At the SOGGA level, AgGaMg2 [R3m, no. 160] (remark: doubtful) shows a density of states within about 0.2 eV of the Fermi energy of 0.327 states/eV per atom.

According to rVV10, F8OW2 [C2/m, no. 12] (under biaxial strain of +1.2% in the (001) plane) has a density of states within about 0.4 eV of the Fermi energy of 0.491 states/eV per atom, a strain energy per atom of 0.312 meV/atom and a direction-averaged in-plane stress σ_ip (positive for tension) of 0.269 GPa.

At the GGA-PBEsol level, BiBr6CsMg [P312, no. 149] shows a computed min. direct gap of 3.533 eV.

According to r²SCANh+SOC, As2Nb [C2/m, no. 12] ((001)-plane biaxial strain: +1.5%, cell clamped out of plane) (remark: doubtful) has a computed min. direct gap of 0.369 eV.

According to r²SCAN+rVV10, AlBN2 [Cm, no. 8] (at p = 1.5 GPa) has a unit-cell edge length a of 5.613 Å, a b-axis length of 2.706 Å, a cell length c of 4.805 Å, a calculated density of 3.080 g/cm^3, a ⟨d_NN⟩ of 1.582 Å and a shortest center-to-vertex distance in the N coordination polyhedron of 1.494 Å.

At the OFR2 level, Hf2N2Ti [R-3m, no. 166] shows a cell volume per atom of 13 Å³ per atom.

At the PET-OMat-S (machine-learned potential) level, SrAl2P2 [R-3m] shows a single-crystal elastic constant C44 of 42.35 GPa, a Poisson's ratio (Hill) of 0.217, an aggregate compressional wave velocity V_P of 6.488 km/s, a polycrystalline shear wave velocity of 3.898 km/s and an elastic Debye temperature θ_D of 451.2 K.

According to GGA-PBEsol, O6Pd3Zn [Cmmm, no. 65] has an elastic Debye temperature θ_D of 424.3 K.

At the optB86b-vdW level, wurtzite CdSe [P6_3mc, no. 186] shows a cell volume per atom of 29 Å³ per atom. As measured, CdSe (P63mc) has a volume of 28.05 Å³/atom (diffraction).

According to r²SCAN, TiNbMoAl [P4mm] has a cell volume per atom of 16 Å³ per atom.

According to PET-OMat-S (machine-learned potential), AsGa4P2Sb [P-4m2, no. 115] has a minimum optical phonon frequency ω_min at the Γ point (imaginary modes negative) of 56.31 1/cm, an average κ_L at 300 K of 18.20 W/mK, a basal-plane (⊥ c) lattice thermal conductivity at T = 300 K of 20.64 W/mK, a c-axis lattice thermal conductivity at 300 K of 13.32 W/mK and an average lattice thermal conductivity of the isotopically pure crystal at 300 K of 18.57 W/mK.

At the GGA-PBEsol level, N2PRb [Fd-3m, no. 227] shows a CBM effective mass of 0.44 m0.